NbMoSiGe [No. 25] by DFT (r2SCAN) -> formation energy -0.20 eV per atom
Ag2SiSe3 [No. 14], -1.2% axial strain in the [010] direction by hybrid DFT (HSE06) -> volume 24.9 Å³ per atom
1T-TiTe2 [P-3m1], +1.5% shear strain between [1-100] and [11-20] by DFT-LDA -> calculated band gap 0.00 eV; vs experiment: unstrained TiTe2 (P-3m1): band gap = 0 eV (metallic, no gap)
La6LuScO2 [No. 225] by DFT (r2SCAN) (remark: without LO-TO splitting) -> highest zone-center phonon 307 cm⁻¹
K2BaMoWO8 [No. 160] by DFT (r2SCAN) (remark: doubtful: the cell and its end members may not have kept one structure) -> energy of mixing from K2BaMo2O8 and K2BaW2O8 in the R-3m structure 0.094 meV/atom
CoNiAg4 [No. 123] by BLYP -> density of states within about 0.2 eV of the Fermi level 0.837 states/eV per atom, spin polarisation near the Fermi level -43.31 %, largest spin moment on one atom 1.719 μB
Cu2Al3 [No. 164], using the Ru2Al3 cell parameters by DFT (PBEsol) -> density of states within about 0.2 eV of the Fermi level 0.299 states/eV per atom
MgIr2Sn2 [No. 164], (11-20) in-plane biaxial strain of -1.5% by hybrid DFT (HSE06) -> lowest optical phonon at the zone centre (negative if imaginary) 80.75 cm⁻¹